First-principles data

HSE06 run on ZrTe2I2, sheet finished: calculated E_g (direct) = 1.778 eV
LDA run on InScSi₂O₇ (C2) finished: calculated E_g (direct) = 3.330 eV
vdW-DF-cx run on BaMgGe (barium magnesium germanide) (F4̄3m) (remark: doubtful: the gap is so narrow that the bands may be crossed or inverted) finished: calculated E_g (direct) = 0.660 eV
HSE06@PBE run on Ca2AsCl (P3m1), +3% biaxial strain in the (0001) plane, other dimensions held finished: calculated E_g (direct) = 2.436 eV
HSE06@PBE run on ZrS3 (P21/m), -1% biaxial strain in the (001) plane finished: calculated E_g (direct) = 2.132 eV; vs experimental value: unstrained ZrS3 (ZrSe3 type, P21/m): smallest direct gap = 2.57 eV (single crystal, E perpendicular to b, optical absorption)
MS2 run on diamond-cubic Ge (Fd-3m) finished: calculated E_g (direct) = 0.478 eV
HSE06@PBE run on trigonal GST-147, applied [112̄0]–[0001] shear of +2.25% (remark: doubtful: the step to a band edge, which was taken from another method's bands, may not hold here) finished: calculated E_g (direct) = 0.239 eV
HSE06@PBE run on Ge₂SiN₄ (I4̄2d) finished: calculated E_g (direct) = 4.193 eV
PBE run on silicon disulfide (I4̄2d), cell parameters taken from GeS₂ finished: calculated E_g (direct) = 3.200 eV
vdW-DF-C09 run on ordered SnS₁.₅Se₀.₅ (P3m1) finished: calculated E_g (direct) = 1.022 eV
RPBE run on MgTa2O6 (P-421m) finished: calculated E_g (direct) = 3.438 eV; vs experimental value: MgTa2O6 (P42/mnm): optical gap = 4.28 eV (at an unstated temperature, from the absorption edge in transmission, on a single crystal)
revTPSS run on CaCo₂O₄ (calcium cobalt oxide) (Pnma) finished: calculated E_g (direct) = 0.804 eV
HSE06@PBE run on YGaAlN3 (Cm) finished: calculated E_g (direct) = 3.834 eV
GW (G0W0@PBE) run on SnTeO₄ (Cmmm) finished: calculated E_g (direct) = 2.390 eV
HSE06 run on Al₂NP (R3m), +3% (0001) biaxial strain finished: calculated E_g (direct) = 0.403 eV
r2SCAN run on ordered Sn₀.₅Ge₀.₂₅Si₀.₂₅ (R3m), at 0.5 GPa finished: calculated E_g (direct) = 0.188 eV
r2SCAN0 run on ordered Ge₀.₈₇₅Si₀.₁₂₅ (P3m1), -2.25% uniaxial deformation along [112̄0], cell otherwise fixed finished: calculated E_g (direct) = 1.645 eV
r2SCAN+rVV10 run on SrZnF₄ (strontium zinc fluoride) (Cmc2₁), cell parameters taken from BaZnF₄ finished: calculated E_g (direct) = 5.089 eV
PBEsol run on scandium aluminate (C2/c) finished: calculated E_g (direct) = 4.003 eV
HSE06@PBE run on indium(I) iodide (Cmcm) finished: calculated E_g (direct) = 1.816 eV
HSE06 run on K₃Cd₂Cl₇ (potassium cadmium chloride) (I4/mmm), cell parameters taken from K₃Mn₂Cl₇ finished: calculated E_g (direct) = 4.584 eV
PBE run on GaAl₂P₃ (gallium aluminum phosphide) (P3m1), cell parameters taken from GaAl₂As₃ finished: calculated E_g (direct) = 1.270 eV
HSE06@PBE run on GeSi2N4 (Pm), at 10 GPa finished: calculated E_g (direct) = 5.603 eV
HSEsol run on Ga₄AlP₂As₃ (I4̄m2) finished: calculated E_g (direct) = 2.009 eV